According to HISS, CH5NS2 in Pc (at 4 GPa) has a theoretical E_gap of 2.5 eV.
At the AM05 level, cubic InMo4Ti in F-43m, no. 216 (lattice parameters set to TiFe4In values) shows a mean density of states in a window of roughly ±0.2 eV centred on EF of 0.693 states/eV per atom.
According to HSE06+D3, Ne in Fm-3m has a theoretical E_gap of 14.7 eV. When Ne (Fm-3m) is measured, the band gap is 21.58 eV (at an unstated temperature, by optical transmission, on a film).
According to rev-vdW-DF2, triclinic AuSe2Br6 in P-1, no. 2 (at 2 GPa) has a mean density of states in a window of roughly ±0.2 eV centred on EF of 0.313 states/eV per atom.
According to MACE-MPA-0 (machine-learned potential), α-Ga4GeO8 in C2/m, no. 12 (uniaxial [010] strain of +1.5%) has a cell volume per atom of 11 Å³/atom. Experimentally, unstrained Ga4GeO8 (C2/m) has a volume of 10.84 Å³/atom (diffraction).
According to v2-sregTM, FeAuSb4 in P2/m has a mean density of states in a window of roughly ±0.2 eV centred on EF of 0.457 states/eV per atom.
At the mBEEF level, tetragonal AlPdMg2 in P4/mmm, no. 123 shows a cell volume per atom of 17 Å³/atom.
According to DFT-r2SCAN, trigonal WLi2F6 in P-31m, no. 162 (ordering with P-31m symmetry, 67% of pairs unlike) has a cell volume per atom of 10 Å³/atom.
According to DFT (LDA), rhombohedral COS in R3m, no. 160 has a cell volume per atom of 18 Å³/atom.
At the DFT-PBEsol level, monoclinic Mg2BaSi2O7 in C2/c, no. 15 (uniaxial [100] strain of +1%) shows a cell volume per atom of 13 Å³/atom. Measurements on unstrained Mg2BaSi2O7 (C2/c) find a volume of 13.19 Å³/atom (diffraction).
At the BEEF-vdW level, orthorhombic GaNiMgO4 in Imma, no. 74 (+1% equibiaxial strain in (100)) shows a mean density of states in a window of roughly ±0.4 eV centred on EF of 0.199 states/eV per atom, an electron spin polarization in an energy window around EF of 81.11 % and a maximum local spin moment of 0.772 μ_B.
At the PET-OMAD-S (machine-learned potential) level, rhombohedral Sr2NaKCl6 in R3, no. 146 shows an elastic stiffness c44 of 9.44 GPa, a Poisson's ratio νH in the Hill approximation of 0.348, a polycrystalline longitudinal sound velocity of 3.562 km s⁻¹, a transverse wave speed cT in a polycrystalline solid of 1.719 km s⁻¹ and a θD from the mean sound velocity of 184.3 K.
At the BEEF-vdW level, rhombohedral LaYSbBi in R3m, no. 160 shows a mean density of states in a window of roughly ±0.2 eV centred on EF of 0.148 states/eV per atom.
At the DFT-r2SCAN level, ZrWSe2Te2 in P-3m1 shows a mean density of states in a window of roughly ±0.2 eV centred on EF of 0.438 states/eV per atom.
According to rVV10, rhombohedral Pb2CaBr6 in R-3m, no. 166 has a direction-averaged hole mass mh (harmonic mean) of 0.805 m0, a modulus of rigidity (Hill average) of 8.16 GPa, an E_Hill of 21.35 GPa, an elastic stiffness c11 of 34.83 GPa and an elastic stiffness c12 of 12.85 GPa.
According to rVV10, orthorhombic GaHf4V3 in Pmmm, no. 47 (remark: doubtful) has a cell volume per atom of 18 Å³/atom.
According to MACE-MPA-0 (machine-learned potential), orthorhombic CrZrTi in Imma, no. 74 (remark: without LO-TO splitting) has a highest Γ-point phonon frequency of 212 1/cm.
According to DFT-PBEsol, orthorhombic La4GeAsSe2 in Imma, no. 74 (ordering with Imma symmetry, 46% of pairs unlike) has a mean density of states in a window of roughly ±0.4 eV centred on EF of 0.330 states/eV per atom and a relative energy vs. P2/m ordering of 0.009 meV per atom.
According to rVV10, C4H6N6S3 in C2/c (remark: doubtful) has a conduction-band effective mass of 5.91 m0.
According to PET-OMat-S (machine-learned potential), hexagonal Cu2Y2Se in P-6m2, no. 187 has an elastic stiffness c44 of 23.71 GPa, a Poisson's ratio νH in the Hill approximation of 0.344, a polycrystalline longitudinal sound velocity of 4.249 km s⁻¹, a transverse wave speed cT in a polycrystalline solid of 2.070 km s⁻¹ and a θD from the mean sound velocity of 248.4 K.
At the PET-OMat-S (machine-learned potential) level, Zr3Nb3Ir2 in Pmm2 shows a cell volume per atom of 19 Å³/atom.
At the DFT-r2SCAN level, orthorhombic YBa4SbS8 in Cmmm, no. 65 shows an E_form of -1.9 eV atom⁻¹.
According to DFT-r2SCAN, rhombohedral ZnRu4Mn3 in R-3m, no. 166 (lattice parameters set to Ta3Ru4Zn values) (remark: doubtful) has a mean density of states in a window of roughly ±0.2 eV centred on EF of 0.760 states/eV per atom, an electron spin polarization in an energy window around EF of 33.70 % and a maximum local spin moment of 3.843 μ_B.
According to DFT-HSE06, Zn6SSeTe4 in Cm has a density of 5.093 g/cm^3, an avg. NN distance rNN of 2.509 Å, a unit-cell parameter a of 16.40 Å, a lattice constant b of 4.286 Å, a unit cell dimension c of 9.756 Å and an angle between the a and c axes of the conventional cell of 105.5 °.